(130)-oriented MnFe2 surface in Cmcm by r2SCAN → work function φ 4.17 eV
LiMgCdAlTe4 in I-4 by r2SCAN+rVV10 → E_form -0.79 eV atom⁻¹
rock salt scandium monosulphide by r2SCAN+rVV10 → E_form -2.15 eV atom⁻¹ [experiment: formation enthalpy -413 kJ/mol (powder, 298 K, mass-loss Knudsen effusion)]
Ti2W5Fe6 in R-3m by r2SCAN → highest magnetic moment on any atom 2.22 μB, saturation magnetisation μ_0M_s 0.00 T, magnitude of the spin polarization at the Fermi level 0.00 %, energy of the lowest non-ferromagnetic order relative to the ferromagnetic state -47 meV per magnetic atom
LaAlZrO5 in C2 by r2SCAN → E_form -3.60 eV atom⁻¹
SnTa4WO14 in Cc, nonmagnetic calculation by r2SCAN+rVV10 → volume per atom 12.3 Å³ per atom
RuWO5 in C2/m by r2SCAN+rVV10 (remark: without spin-orbit coupling) → computed bandgap 0.00 eV
Fe3CoAl4 in I4/mmm by r2SCAN → B_0 146 GPa
CuZnV2O6 in C2 by r2SCAN+U → volumetric mass density 4.49 g/cm³, decomposition energy (negative if stable) 28 meV/atom
scandium(III) fluoride in Pnma, nonmagnetic calculation by r2SCAN+U → computed bandgap 6.53 eV
ZrAsF in C2 by r2SCAN+rVV10 → E_form -2.21 eV atom⁻¹
FeMoF6 in P2/c by r2SCAN+U → E_form -2.69 eV atom⁻¹
RhSCl in P63mc by HSE06 → computed smallest direct gap 2.84 eV
discandium trisulfide in C2/m by r2SCAN+rVV10 → magnetic moment 0.00 μ_B/atom
Ni2AlZr2N5 in P1 by r2SCAN → computed smallest direct gap 0.09 eV
Ca3Ti2VN6 in P21/m, nonmagnetic calculation by r2SCAN → volume per atom 13.0 Å³ per atom
Ga2AlSbTe6 in P1, no spin by r2SCAN+rVV10 → computed bandgap 0.36 eV
Si3O4N2H2 in I-42m by r2SCAN → magnetic moment 0.00 μ_B/atom
MnTiTe2 in P21/c by HSE06+D3 → computed bandgap 0.87 eV
Bi2B9S9 in P-3m1 by r2SCAN+rVV10 → E_form -0.41 eV atom⁻¹
Si3S4 in C2 by r2SCAN+rVV10 → E_form -0.61 eV atom⁻¹
HfNbMn4 in P63mc, (10-10) surface by r2SCAN → E_surf 2.16 J m-2
YbSiBr6 in P-3 by r2SCAN+rVV10 → volumetric mass density 3.96 g/cm³, decomposition energy (negative if stable) 15 meV/atom, cohesion energy 3.38 eV atom⁻¹, N(E_F) 0.61 per eV per atom
Hg2Ni2O7 in Fd-3m by r2SCAN → modulus of elasticity in shear 72 GPa, elastic modulus (E) 192 GPa
YMnCo2B2 in P6/mmm by r2SCAN → computed bandgap 0.00 eV
KrF2 in P212121 by r2SCAN+rVV10 → volumetric mass density 3.45 g/cm³, decomposition energy (negative if stable) 42 meV/atom, cohesion energy 0.70 eV atom⁻¹ [experiment: KrF2 (solid): density 3.3 g/cm³]
Fe3Mo2F15 in C2/m by r2SCAN+U → E_form -2.68 eV atom⁻¹
Ni2MnGeO6 in P-1 by r2SCAN+U → magnetic moment 0.10 μ_B/atom
(011)-oriented Sm6Fe2Ga surface in Immm by r2SCAN → E_surf 1.06 J m-2
Bi2CoSnO6 in P21/c by r2SCAN+U+rVV10 → volumetric mass density 8.75 g/cm³, decomposition energy (negative if stable) 47 meV/atom
lutetium scandium oxide in P63cm by HSE06 → computed smallest direct gap 4.71 eV
(100)-oriented FeCo5Ga6 surface in Immm by r2SCAN → E_surf 1.55 J m-2